Computed values

InCl(001) surface (Cmcm), slab thickness = 6.7 Å by DFT-r2SCAN -> surface energy 0.2 J m-2
Ga4Al2N5P (P3m1), neutral gallium vacancy (site 4 of 4), relative to the pure elements, supercell of 36 atoms by DFT-r2SCAN (remark: doubtful: it includes the strain energy of another functional's geometry) -> E_f 6.2 eV
CsRbO2(100) surface (Imm2), slab thickness = 6.3 Å by HSE06@PBE -> EA 1.1 eV
Sc2AlN3 (I4/mmm), (001) surface, 13.1 Å film by DFT (LDA) (remark: doubtful: the gap is so narrow that the bands may be crossed or inverted) -> calculated band gap Eg 0.1 eV
TaNbWC3(010) surface (Imm2), slab thickness = 8.9 Å by RPBE (remark: doubtful: it includes the strain energy of another functional's geometry) -> surface energy 1.1 J m-2
Al2S3(10-11) surface (R-3c), slab thickness = 7.5 Å by r2SCAN+D4 -> VBM depth below vacuum 7.2 eV
GaAl4As5(100) surface (I-4), slab thickness = 4.5 Å by DFT-HSE06 (remark: doubtful: the step to a band edge, which was taken from another method's bands, may not hold here) -> calculated band gap Eg 0.6 eV
3R-WS2 (R3m), sheet, 1 layer by HSE06@PBE (remark: doubtful: the step to a band edge, which was taken from another method's bands, may not hold here) -> calculated band gap Eg 2.6 eV; vs measured: WS2 (R3m): optical gap 2.0 eV (nanostructure, 1 layer, 295 K, photoluminescence)
WMo(100) surface (Cmmm), slab thickness = 6.4 Å by rev-vdW-DF2 (remark: doubtful: it includes the strain energy of another functional's geometry) -> surface energy 3.9 J m-2
WMo3(010) surface (Cmmm), slab thickness = 8.9 Å by EAM (force field) -> surface energy 2.3 J m-2
NbSiAs(100) surface (P4/nmm), slab thickness = 6.9 Å by DFT-PBEsol -> average nearest-neighbour interatomic distance 2.558 angstrom, z_max − z_min of the slab's atomic positions 5.198 angstrom, minimum distance between any two atoms 2.433 angstrom
Rb2SnI6 (Fm-3m) by PET-OMat-S (machine-learned potential) -> heat of formation -1.0 eV per atom
Hg5S2Se2Te(100) surface (Imm2), slab thickness = 6.5 Å by DFT-PBE (remark: doubtful: it includes the strain energy of another functional's geometry) -> surface energy 0.2 J m-2
Si4Ge3C (P-43m), neutral carbon vacancy, relative to the pure elements, supercell of 32 atoms by PW91 (remark: doubtful: it includes the strain energy of another functional's geometry) -> E_f 0.0 eV
ZrB2 (Cmmm) by DFT-PBE -> atomic volume 10 Å^3/atom; vs measured: ZrB2 (P6/mmm): volume 10.18 Å³/atom (diffraction)
NaLiTa2O6 (R3) by DFT-PBEsol -> second-order elastic constant C44 78.75 GPa, Hill-averaged Poisson ratio 0.227, polycrystalline longitudinal elastic wave velocity vl 5.690 km s⁻¹, S-wave velocity of the polycrystalline material 3.383 km s⁻¹, ΘD (elastic) 496.7 K
CsCu2Br3 (Cmcm), neutral cesium vacancy, relative to the pure elements, supercell of 24 atoms by r2SCAN+rVV10 (remark: doubtful: it includes the strain energy of another functional's geometry) -> E_f 3.9 eV
Pb5S3Te2(11-20) surface (R-3m), slab thickness = 6.5 Å by DFT-PBEsol -> electron work function 4.3 eV
PtCoO2(11-20) surface (R-3m), slab thickness = 4.2 Å by DFT-PBEsol -> electron work function 4.8 eV
GaCo, (110) slab, around 12 angstroms thick, outermost gallium swapped out for hafnium by DFT-PBE -> electron work function 4.1 eV
Mo2SeS3 (Cm), 2D sheet, layer number N = 1 by HSE06@PBE -> VBM depth below vacuum 5.8 eV
MoReS2Te2 (Cm), 2D sheet, 2L by PBE+D3(BJ) -> cleavage energy 0.7 J m-2
CdZn2S3 (P3m1), Cu substituting for Cd (site 2 of 2), 1 in 6 by DFT-PBE -> calculated width of the largest electronic gap close to EF 1.450 eV, calculated E_LUMO − E_HOMO 0.000 eV
MgCdSe2 (I-42d), (110) surface, 8.5 Å film by DFT-r2SCAN (remark: doubtful: it includes the strain energy of another functional's geometry) -> surface energy 0.4 J m-2
SnPtSe4 (P-3m1), indium-for-tin substitution, 1 out of 4 by PBE+D3(BJ) -> electronic density of states near the Fermi level (within about 0.4 eV) 0.193 states/eV per atom
AlGa7N8 (P3m1) by DFT-PBE -> density ρ 5.601 g/cc, average nearest-neighbour interatomic distance 1.946 angstrom, cell parameter a 6.414 angstrom, lattice parameter c 5.219 angstrom, average distance from Ga to its 4 nearest neighbors 1.969 angstrom, average distance from Al to its 4 nearest neighbors 1.912 angstrom
roquesite (CuInS2) by DFT-PBEsol -> atomic volume 21 Å^3/atom; vs measured: volume 21.22 Å³/atom (diffraction)
InSb3Se4TeS, 2D sheet by SCAN (remark: doubtful) -> VBM depth below vacuum 5.3 eV
TiSe (Pnma) by DFT-PBE -> electronic density of states near the Fermi level (within about 0.2 eV) 0.544 states/eV per atom
AsP, neutral arsenic-on-phosphorus antisite (site 3 of 3) in a sheet, supercell size: 36 atoms, chemical potential limit: P-rich by DFT-PBE (remark: doubtful: it includes the strain energy of another functional's geometry) -> E_f -0.1 eV
PtHgIn (P3m1) by DFT-PBEsol -> electronic density of states near the Fermi level (within about 0.4 eV) 0.376 states/eV per atom
AgBiOTe(100) surface (P4/nmm), slab thickness = 4.1 Å by DFT-PBE -> EA 3.8 eV